Calculated properties

Formula	Space group	Case	observed	Functional	Remark	Result
NiS4Ti2	C2/m, no. 12	-	-	r²SCAN+rVV10	-	E_form -1.36 eV/atom
N5Ta4	I4/m, no. 87	-	-	r²SCAN+rVV10	-	E_form -1.34 eV/atom
tungstic oxide	P21/c, no. 14	(102) slab	-	r²SCAN+rVV10	-	semilocal ionisation potential IP = E_vac − EV 9.18 eV; semilocal EA 6.84 eV
α-MnAs	P63/mmc	-	density = 6.18 g/cm³	PBE	-	calculated density 6.76 g cm⁻³; decomposition energy ΔEd (compound minus competing phases) 36 meV atom⁻¹; cohesive energy 3.65 eV/atom; electronic DOS g(EF) 0.69 per eV per atom
FeSbS	P21/c	-	volume = 16.59 Å³/atom (diffraction)	r²SCAN+rVV10	-	atomic volume 16.3 Å³/atom
Na2O6TeZr	P21/c, no. 14	-	-	r2SCAN	-	EST(h⁺) 0.62 eV; hole polaron level above the VBM 1.87 eV
L12 LaPd3	Pm-3m	-	-	PBE	-	calculated density 10.05 g cm⁻³; decomposition energy ΔEd (compound minus competing phases) -64 meV atom⁻¹; cohesive energy 4.64 eV/atom; electronic DOS g(EF) 0.25 per eV per atom
crystal of silicon grown at 900 °C with gallium impurities at a density of 10^19.85 cm⁻³	-	-	-	our DFT code (r²SCAN)	in holes, at the solubility limit	base-10 logarithm of the doping limit per cm³ 20.09
cubic phase of BN grown with anion share 1 at 1700 °C and containing beryllium impurities at 10^18.55 per cm³	-	-	-	HSE06 (33% exact exchange in cubic BN) defect energies in mass action	-	log₁₀ of the hole density in cm⁻³ 17.25; log₁₀ of the charge carried by compensating defects in e per cm³ 12.75; supersaturation in energy terms -0.0876 eV
ordered Ba0.5Sr0.5H2	Pmc21, no. 26	element: H, temperature: 600, vacancies: 2	-	PET-MAD corrected by rev-vdW-DF2, by classical dynamics	-	log10 of the H tracer diffusion coefficient (or its upper bound) at 600 K with 2% H vacancies, from MD with a DFT-corrected potential -5.99 cm²/s; log₁₀ of the 600 K H ionic conductivity σ (H vacancy fraction 2%, may be an upper limit) -0.77 log₁₀ of S/cm
BeBr3Cu	Pmna, no. 53	Se_Br	-	r²SCAN+rVV10	-	room-temperature linewidth of the acceptor emission band 0.28 eV; Huang–Rhys parameter S of the defect center 3.7
ScCl	R-3m	-	-	r²SCAN+rVV10	-	atomic volume 22.9 Å³/atom
Ba2CaF6	P-3, no. 147	-	-	r²SCAN+rVV10	-	calculated density 4.91 g cm⁻³; cohesive energy 5.55 eV/atom
1 µm of Al3GaAs4, doped to 1e15 cm⁻³	-	-	-	VASP (mBJ)	an upper limit	log₁₀ of the tunnelling current density Jt at the breakdown voltage -20 A/cm²
diffused junction in Si (N_P = 5×10²⁰ cm⁻³ in a 29 nm starting layer, substrate N_Ga = 3×10¹⁷ cm⁻³, T_anneal = 1250 °C, t_anneal = 0.0043 s)	-	-	-	VASP (r²SCAN) with the Fermi model	-	dopant drive-in distance 16.9 nm; sheet resistance 143 Ω/sq; junction abruptness 1.38 nm/decade; N_active at the surface 32.3 10¹⁹ cm⁻³
colquiriite lithium calcium hexafluoroaluminate	-	-	-	r2SCAN	-	magnetic moment per atom 0.00 μB/atom